First-principles data

* ordered Ga0.5Al0.5P0.5Sb0.5 [R3m, #160]: DFT (PBEsol) cell parameter a 4.102 Å, c lattice constant 20.21 Å, calculated density 4.219 g/cm3, mean NN distance 2.445 Å, shortest interatomic distance 2.363 Å
* orthorhombic palladium monosilicide (010) surface, d_slab = 3.5 Å: DFT (PBEsol) mean NN distance 2.332 Å, vertical distance between the film's topmost and bottommost nuclei 1.464 Å, shortest interatomic distance 2.332 Å
* alpha-GeSe [Pnma], sheet, 1 layer: HSE06@PBE ionisation energy 4.7 eV [observed: GeSe (orthorhombic (GeS-type, Pnma)): ionisation energy 5.47 eV (photoemission)]
* Mo3ReS8 [Cm], sheet, 1 layer: DFT-LDA DOS within ~0.2 eV of E_F 0.277 states/eV per atom
* Ti3SnSe8 [P-3m1], sheet, 1 layer: PBE+D3(BJ) enthalpy of formation -0.8 eV per atom
* ordered W0.5Mo0.5SeTe [P3m1, #156]: rev-vdW-DF2 cell parameter a 3.418 Å, c lattice constant 13.60 Å
* HfZrN2 [P4/mmm], (110) surface, 4.6 Å film: DFT (PBE) surface energy γ 1.5 J/m²
* silver iodide (AgI) [Fm-3m, #225], (110)-oriented surface, d_slab = 6.3 Å: DFT (PBEsol) ionisation energy 5.1 eV
* tin carbide (SnC) [P63mc, #186], neutral V(Sn) (site 1 of 2), 32-atom host supercell: DFT (PBEsol) (remark: doubtful) total spin moment per cell 0.500 μ_B, maximum site-projected spin moment 0.177 μ_B
* ordered Ba0.5Sr0.5TiO3 [Fm-3m, #225]: DFT (PBE) frequency of the highest optical mode at Γ in the computed cell 749.6 cm-1
* TiSnSe4, Bi(Se) (next to 1 Sn and 2 Ti) in a sheet, 6.25% Bi-doped: DFT (PBEsol) DOS within ~0.4 eV of E_F 0.327 states/eV per atom
* carbon (C) [R-3m, #166], two-dimensional (2D) nanosheet, number of layers: 2: rVV10 mean NN distance 1.426 Å, vertical distance between the top and bottom atoms 3.608 Å, average interlayer distance d 3.608 Å
* wurtzite gallium nitride (10-10) surface [P63mc, #186], d_slab = 11.0 Å: DFT (PBE) ionisation energy 5.6 eV [observed: GaN (P63mc): ionisation energy 7.5 eV (p-type; sum of electron affinity and band gap)]
* Al5GaSb6 [Cm], (010) surface, 13.2 Å film: PBE+D3(BJ) (remark: doubtful: it includes the strain energy of another functional's geometry) surface energy γ 0.8 J/m²
* CoFe (11-20) surface [R-3m, #166], d_slab = 8.7 Å: DFT (PBE) WF 3.5 eV
* CoMoGe2 [P21], (100) surface, 14.5 Å film: DFT (PBEsol) WF 4.6 eV
* antifluorite lithium sulfide (110) surface, d_slab = 6.1 Å: DFT (PBE) mean NN distance 2.406 Å, vertical distance between the film's topmost and bottommost nuclei 3.986 Å, shortest interatomic distance 2.388 Å
* LuBiV2O8 [I-4, #82]: MACE-MPA-0+D3(BJ) (machine-learned potential) bulk modulus K 146 GPa
* ordered Al0.25In0.75P0.5As0.25Sb0.25 [Pmm2, #25]: PET-MAD-S 1.6+D3(BJ) (machine-learned potential) V/N 27 Å3/atom
* ordered Cd0.5Zn0.5Sb2 (110) surface [F222, #22], d_slab = 9.2 Å: vdW-DF-cx (remark: doubtful: it includes the strain energy of another functional's geometry) surface energy γ 0.6 J/m²
* TiTaSi4 (010) surface [P21/m, #11], d_slab = 7.1 Å: DFT-LDA surface energy γ 1.7 J/m²
* B4SbP3 [P-43m]: DFT (PBE) V/N 13 Å3/atom
* Ga4SeS3 [Cm]: PBE+D3(BJ) conduction-band effective mass 0.17 m_0
* ordered Si0.5Ge0.5C [P-4m2, #115], N(C) (next to 4 Si), substitution level 1/16: DFT-LDA (remark: doubtful: it includes the strain energy of another functional's geometry) substitution energy -0.8 eV
* AlB2 [P6/mmm], (11-20) surface, 6.0 Å film: DFT (PBEsol) surface energy γ 2.4 J/m²
* ordered Zr0.5Ti0.5O2 (001) surface [P2/c, #13], d_slab = 12.7 Å: DFT (PBEsol) CBM depth below vacuum 3.9 eV
* Heusler Co2FeGe (110) surface, d_slab = 4.0 Å: DFT (PBEsol) calculated bandgap energy 0.0 eV
* TaVN2 (100) surface [Imm2, #44], d_slab = 4.3 Å: DFT (PBEsol) mean NN distance 2.013 Å, vertical distance between the film's topmost and bottommost nuclei 2.771 Å, shortest interatomic distance 1.954 Å
* MoSi3C4 [P3m1], (11-20) surface, 6.2 Å film: DFT (PBEsol) mean NN distance 1.831 Å, vertical distance between the film's topmost and bottommost nuclei 4.950 Å, shortest interatomic distance 1.761 Å
* SrPbZrTiO6 [Pmm2, #25]: GW (G0W0 from PBE) calculated bandgap energy 4.2 eV
* ordered HgSe0.8Te0.2 (100) surface [I-4m2, #119], d_slab = 4.4 Å: PBEsol+D3 ionisation energy 5.3 eV
* In5GaAs6 [Cm, #8]: DFT (r2SCAN) enthalpy of formation -0.4 eV per atom